{"formula": "In4Se3S", "case": "sheet", "xc": "HSE06@PBE", "computed bandgap energy [eV]": 2.12}
{"formula": "Sb10Te3", "sg": "#166", "case": "-3% equibiaxial strain in (0001)", "xc": "GGA-PBEsol", "atomic volume [Å³ per atom]": 29.7, "measured": "unstrained Sb10Te3 (R-3m): volume 30.84 Å³/atom (293 K, diffraction)"}
{"formula": "ZrW2NbC4", "sg": "Pmm2", "case": "at 5 GPa", "xc": "r²SCAN", "atomic volume [Å³ per atom]": 11.2}
{"formula": "Bi2CaMn", "sg": "#119", "xc": "GGA-PBEsol", "maximum site-projected spin moment [μ_B]": 3.634, "measured": "Bi2CaMn (P4/nmm): ordered moment 3.73 μB (for Mn, at 10 K, by neutron diffraction, on a powder)"}
{"formula": "Zn2SiO4 (zinc silicate)", "sg": "#139", "xc": "MACE-MPA-0 (machine-learned potential)", "wavenumber of the lowest-lying optical phonon at the Brillouin zone centre (negative if imaginary) [cm⁻¹]": -177.9}
{"formula": "CeCo2SnGe", "sg": "I4mm", "xc": "GGA-PBE", "net magnetic moment μ [μB per atom]": 0.25}
{"formula": "Si3C2Ge", "sg": "I-4m2", "case": "-4.5% biaxial strain in the (001) plane", "xc": "GGA-PBE", "density of states within about 0.2 eV of the Fermi energy [states/eV per atom]": 0.288}
{"formula": "CuAu-ordered Ga0.5Al0.5As", "xc": "GGA-PBE", "remark": "without LO-TO splitting", "highest-frequency Γ mode without LO–TO splitting [cm⁻¹]": 358}
{"formula": "ordered Ge0.5Sn0.5O2", "sg": "#65", "case": "uniaxial strain ∥ [010]: +3%, transverse dimensions constant", "xc": "SevenNet-l3i5 (machine-learned potential)", "wavenumber of the lowest-lying optical phonon at the Brillouin zone centre (negative if imaginary) [cm⁻¹]": 129.5}
{"formula": "BeMg3S3Se", "sg": "#160", "xc": "PET-OMAD-S (machine-learned potential)", "E_form [eV atom⁻¹]": -1.19}
{"formula": "HfO8SiZr2", "sg": "#115", "xc": "SevenNet-0 (machine-learned potential)", "remark": "without LO-TO splitting", "highest-frequency Γ mode without LO–TO splitting [cm⁻¹]": 710}
{"formula": "S8Sn3Zr", "case": "free-standing 2D crystal", "xc": "WC", "ionization potential (IP) [eV]": 6.81}
{"formula": "tetragonal zinc fluoride", "xc": "GGA-PBEsol", "electron effective mass [m₀]": 0.42}
{"formula": "Li2GaAlO4", "sg": "C2/m", "case": "-1% biaxial strain in the (001) plane", "xc": "PBE0@PBE", "computed bandgap energy [eV]": 7.06}
{"formula": "Cd4MnSe5", "sg": "#160", "case": "under 2 GPa pressure", "xc": "LDA", "atomic volume [Å³ per atom]": 25.9}
{"formula": "O4VW", "sg": "#31", "case": "+3% equibiaxial strain in (010)", "xc": "BLYP", "computed bandgap energy [eV]": 0.00}
{"formula": "PtRh", "sg": "#166", "xc": "GGA-PBEsol", "density of states within about 0.2 eV of the Fermi energy [states/eV per atom]": 1.653, "average electron speed at the Fermi level [10⁵ m/s]": 4.362}
{"formula": "Ca2LaPSi", "sg": "#99", "xc": "GGA-PBEsol", "E_form [eV atom⁻¹]": -0.36}
{"formula": "Pb2ZrTiO6", "sg": "I4/m", "xc": "GGA-PBEsol", "computed bandgap energy [eV]": 2.04}
{"formula": "ordered ZnS0.25Se0.5Te0.25", "sg": "#156", "xc": "PET-OMAD-S (machine-learned potential)", "E_form [eV atom⁻¹]": -0.60}
{"formula": "orthorhombic tridymite (silica)", "sg": "#20", "xc": "GGA-PBE", "unit-cell edge length a [Å]": 5.035, "lattice constant b [Å]": 8.900, "c lattice constant [Å]": 8.384, "density [g/cm^3]": 2.125, "mean nearest-neighbor separation [Å]": 1.621, "d_min(Si–first shell) [Å]": 1.616, "measured": "a = 5.034, b = 8.755, c = 8.212 Å (diffraction, on the paper's own axes), density 2.26 g/cm³ (α-tridymite, natural mineral)"}
{"formula": "Ho2Mn12P7", "sg": "#174", "xc": "GGA-PBE", "unit-cell edge length a [Å]": 9.272, "c lattice constant [Å]": 3.592}
{"formula": "ordered WS1.25Se0.75", "sg": "#156", "xc": "GLLB-SC", "hole effective mass (harmonic mean over directions) [m₀]": 0.959}
{"formula": "Hf5NbN6", "sg": "C2/m", "case": "-1.5% biaxial strain in the (001) plane", "xc": "GGA-PBE", "distance from niobium to the furthest atom in its first coordination sphere [Å]": 2.287, "lattice strain perpendicular to the (001) planes [%]": 1.224}